At the r2SCAN level, InGaN2 in P-4m2 (+4.5% uniaxial strain along [001]) (remark: without LO-TO splitting) shows a highest-frequency Γ mode without LO–TO splitting of 628 cm⁻¹.
At the PBE level, trigonal Zr2Nb6C3N5 in P3m1, No. 156 (biaxially strained by -3% in the (0001) plane) shows a density of states within about 0.4 eV of the Fermi energy of 0.488 states/eV per atom and a direction-averaged in-plane stress σip (positive for tension) of -16.67 GPa.
According to optB88-vdW, a nanosheet of ZrSnSe4 (uniaxial strain of +0.5% in the sheet plane, transverse to the shortest primitive vector) has a calculated Eg of 0.0 eV.
According to PBE+U, tetragonal VRh2O6 in P4_2/mnm, No. 136 has a length of lattice vector a of 4.533 angstrom and a lattice parameter c of 9.237 angstrom.
According to SevenNet-0 (machine-learned potential), tetragonal ordered Ga0.5Al0.5Bi in P-4m2, No. 115 (applied [100]–[001] shear of +4.5%) has a frequency of the lowest Γ-point optical mode (negative values denote imaginary frequencies) of 48.38 cm⁻¹.
At the MACE-MPA-0 (machine-learned potential) level, orthorhombic ordered Sn2.25Si0.75O4 in C222, No. 21 shows a frequency of the lowest Γ-point optical mode (negative values denote imaginary frequencies) of 47.05 cm⁻¹.
According to GFN1-xTB (tight binding), cubic SiC7 in P-43m, No. 215 (biaxially strained by +2.4% in the (001) plane) has an elastic strain energy of 17.84 meV/atom and a direction-averaged in-plane stress σip (positive for tension) of 16.66 GPa.
At the PBE level, rhombohedral C3Si in R3m, No. 160 shows a cell volume per atom of 8 Å³ per atom.
At the GLLB-SC level, trigonal ordered Ge1.5Si1.5N4 in P31c, No. 159 (biaxially strained by +1% in the (0001) plane) shows an electron effective mass of 0.37 mₑ.
At the MACE-MPA-0 (machine-learned potential) level, monoclinic Fe2CoNiB4 in Pm, No. 6 (biaxially strained by -1% in the (100) plane) shows an elastic strain energy of 2.147 meV/atom and a direction-averaged in-plane stress σip (positive for tension) of -4.497 GPa.
At the SevenNet-0 (machine-learned potential) level, tetragonal Ba2SrHf3O9 in P4mm, No. 99 (constrained to the Ba2SrTi3O9 lattice) (remark: without LO-TO splitting) shows a highest-frequency Γ mode without LO–TO splitting of 791 cm⁻¹.
According to PET-OMat-S (machine-learned potential), Co3Cu4Al5 in Cmm2 has a formation energy per atom of 0.0 eV/atom.
At the GLLB-SC level, trigonal ordered Ge0.25Si0.75 in P3m1, No. 156 (biaxially strained by +2.4% in the (0001) plane) shows a directional harmonic mean hole mass ⟨1/mh*⟩⁻¹ of 0.204 mₑ.
At the LAK level, trigonal PbHf3C3Sn in P3m1, No. 156 (pressure: 6 GPa) shows a density of states within about 0.2 eV of the Fermi energy of 0.179 states/eV per atom.
According to PBE, antiperovskite Fe3GaC has a cell volume per atom of 11 Å³ per atom.
At the PBEsol level, orthorhombic MnPtNi2 in Cmmm, No. 65 (remark: not the ground state) shows a cell volume per atom of 12 Å³ per atom.
According to PET-OMat-S (machine-learned potential), cubic Ga4N in Pm-3m, No. 221 has a cell volume per atom of 17 Å³ per atom.
According to PET-OMat-S (machine-learned potential), trigonal ordered Ga0.5In0.5Sb in P3m1, No. 156 (biaxially strained by -2% in the (0001) plane) has an elastic strain energy of 7.375 meV/atom and a direction-averaged in-plane stress σip (positive for tension) of -1.858 GPa.
At the MACE-MPA-0+D3(BJ) (machine-learned potential) level, cubic SrTiO3 (pressure: 2 GPa) shows a cell volume per atom of 12 Å³ per atom. In the lab, SrTiO3 (Pm-3m) at ambient pressure shows a volume of 11.91 Å³/atom (diffraction).
At the PBEsol level, rhombohedral SbY3O6 in R3, No. 146 shows a cell volume per atom of 14 Å³ per atom.
According to HSE06, trigonal ordered W0.25Mo0.75Se1.25Te0.75 in P3m1, No. 156 has a calculated Eg of 0.5 eV.
According to MACE-MPA-0 (machine-learned potential), MnFePtNi9 in P3m1 has a bulk modulus of 206 GPa.
According to PBEsol, tetragonal CaSc2Ge2 in P4mm, No. 99 has a density of 3.109 g/cc, an average nearest-neighbor distance of 2.682 angstrom, a length of lattice vector a of 4.809 angstrom, a lattice parameter c of 6.357 angstrom and a mean radius of the first coordination shell around the germanium site of 2.705 angstrom.
According to PBE, trigonal NbVN2 in P3m1, No. 156 (uniaxial strain ε = +2% along [1-100]) has a mean transverse strain ε_trans of -0.738 %.